SevenNet-l3i5+D3(BJ) (machine-learned potential) gives SnCuCeH (#164) a cell volume per atom of 17.3 Å³ per atom.
MACE-MPA-0 (machine-learned potential) gives rhombohedral Sb (at 3 GPa) a cell volume per atom of 29.8 Å³ per atom. As measured, Sb (R-3m) at ambient pressure has a volume of 30.14 Å³/atom (diffraction).
SevenNet-0 (machine-learned potential) gives Zr5Hf2N7 (#166) a cell volume per atom of 12.1 Å³ per atom.
LDA gives PdNi (#221) (remark: doubtful) a cell volume per atom of 12.2 Å³ per atom.
SevenNet-l3i5 (machine-learned potential) predicts that TiPb2SiO6 (#123) has a cell volume per atom of 11.5 Å³ per atom.
SevenNet-0 (machine-learned potential) gives ordered HgS0.5Se0.5 (#8) a cell volume per atom of 28.9 Å³ per atom.
rev-vdW-DF2 gives Si7C6Ge (R3m) (at 4 GPa) a cell volume per atom of 11.6 Å³ per atom.
PET-OMAD-S (machine-learned potential) gives GaAl3P2As2 (R3m) a cell volume per atom of 21.6 Å³ per atom.
PBE+D4 predicts that Ag2K3Rb3O2 (#99) has a cell volume per atom of 33.3 Å³ per atom.
EAM (force field) predicts that 4H-Cu (#194) has a cell volume per atom of 12.0 Å³ per atom. When Cu (Fm-3m) is measured, the volume is 11.60 Å³/atom (diffraction).
PET-OMat-S (machine-learned potential) gives alpha-WO3 (#129) a cell volume per atom of 14.4 Å³ per atom. Measurements on WO3 (P4/nmm) find a volume of 13.83 Å³/atom (diffraction).
WC gives In4PAs3 (I-42m) a cell volume per atom of 27.4 Å³ per atom.
PBE gives LiCuInS3 (Imm2) (at 6 GPa) a cell volume per atom of 17.5 Å³ per atom.
PET-OMat-S (machine-learned potential) gives PbGe2C3 (#156) a cell volume per atom of 14.3 Å³ per atom.
r2SCAN predicts that LaYPt4Si4 (Cmmm) (-0.5% uniaxial strain along [100]) has a cell volume per atom of 18.2 Å³ per atom.
PBEsol predicts that ZrRuSi (P-62m) (at 3 GPa) has a cell volume per atom of 15.3 Å³ per atom. In the lab, ZrRuSi (P-62m) at ambient pressure shows a volume of 15.78 Å³/atom (diffraction).